Calculations on Ba2NbMoO6 (I41/amd, No. 141) (j: 0.1, double counting: following, bands: pbesol, kelvin: 600) with PBEsol+DMFT at 600 K with J = 0.1 eV, paramagnetic yield a paramagnet's gap by DMFT of 0.0 eV, a mass enhancement by DMFT of 1.39, an electronic heat capacity coefficient γ by DMFT, per formula unit of 7.9 mJ/(mol K²), a paramagnet's largest lasting local moment along one axis by DMFT of 0.39 μB and a largest instantaneous local moment along one axis by DMFT of 1.59 μB.

Calculations on Ti2FeNi (Fm-3m, No. 225) (without spin polarization) with r2SCAN meta-GGA yield an energy of formation of -0.2 eV/atom. Experiment gives Ti2FeNi (alloy, Pm-3m) a formation enthalpy of -136.8 kJ/mol (300 K, solution calorimetry in liquid Al).

With r2SCAN+U, we obtain for BaNiInO4 (P31c) a density of 6.76 g/cm³, an energy above competing phases of 57 meV/atom and a states at Fermi level of 0.13 per eV per atom.

With r2SCAN meta-GGA, we obtain for Sc5C3As (Pnnm, No. 58) (without spin polarization) a volume of 15 Å³/atom.

Calculations on HgTeO2F2 (Cmcm) with r2SCAN meta-GGA yield a density of 6.72 g/cm³, an energy above competing phases of -8 meV/atom and a cohesive energy of 3.09 eV/atom.

Calculations on Cs23Ti12O35 (P1, No. 1) with r2SCAN+U (remark: the magnetic order is undecided) yield a net moment of 0.0 μB/atom.

Calculations on Hf3Mn3C (Fd-3m, No. 227) with r2SCAN meta-GGA yield a calculated band gap of 0.0 eV.

Calculations on the (100) surface of defect chalcopyrite ZnGa2Se4 (I-4) with r2SCAN+rVV10 yield a surface energy of 0.7 J/m2.

With HSE06 hybrid DFT, we obtain for Ba2V3(BF4)F18 (R3, No. 146) a calculated band gap of 4.6 eV.

Calculations on Ba4Os3O12 (R-3m, No. 166) (double counting: following, bands: r2scan, kelvin: 600) with r2SCAN+DMFT at 600 K, paramagnetic yield a paramagnet's gap by DMFT of 0.0 eV and an instantaneous local moment by DMFT of 2.04 μB.

Calculations on YNbF6 (P63/mmc, No. 194) with r2SCAN meta-GGA yield a calculated band gap of 1.0 eV.

Calculations on manganese mononitride (F-43m, No. 216) (double counting: fixed, bands: pbesol, kelvin: 600) with PBEsol+DMFT at 600 K with no U on the anions and a fixed double counting yield a magnetic ions' share of the states at the poorer edge of the gap by DMFT, taken as 0 if there is no gap or a wide band sets it of 0.00 %.

Calculations on Nb3Te4(11-20) surface (P63/m, No. 176) with r2SCAN+rVV10 yield a surface energy of 0.8 J/m2.

With r2SCAN+rVV10, we obtain for Ta2SnAs3 (Cm, No. 8) a density of 10.23 g/cm³, a cohesive energy of 5.28 eV/atom and a states at Fermi level of 0.299 per eV per atom.

With r2SCAN meta-GGA, we obtain for dipalladium trioxide (P2/m, No. 10) a calculated band gap of 0.0 eV.

Calculations on YMgAuO3 (P63mc) with r2SCAN meta-GGA yield a density of 6.72 g/cm³, an energy above competing phases of 81 meV/atom and a cohesive energy of 5.54 eV/atom.

With r2SCAN meta-GGA, we obtain for NbMnSi (P-62m, No. 189) a bulk modulus of 158 GPa.

Calculations on LaAu2InO4 (P-1, No. 2) with r2SCAN meta-GGA yield an energy of formation of -1.6 eV/atom.

With r2SCAN+U, we obtain for VTc2O6 (P42/mnm, No. 136) a volume of 11 Å³/atom.

Calculations on HfFeP(10-11) surface (P-62m, No. 189) with r2SCAN meta-GGA yield a surface energy of 2.2 J/m2.

With r2SCAN meta-GGA, we obtain for PbZn2O4(110) surface (Imma, No. 74) a surface energy of 0.9 J/m2.

With r2SCAN meta-GGA, we obtain for lithium alanate (P2/c, No. 13) a mass that the first step gives off as H2 of 5.31 %.

With r2SCAN meta-GGA, we obtain for AlSi4C4N (R3m, No. 160) a net moment of 0.0 μB/atom.

Calculations on MgCo4Ni8Zn3 (Pm-3m, No. 221) with r2SCAN meta-GGA (remark: the magnetic order is undecided) yield a largest atomic moment of 2.04 μB, a magnetisation of 0.00 T, a size of the spin polarisation at Fermi level of 0.00 % and a lead of parallel spins over the best other order of -2 meV per magnetic atom.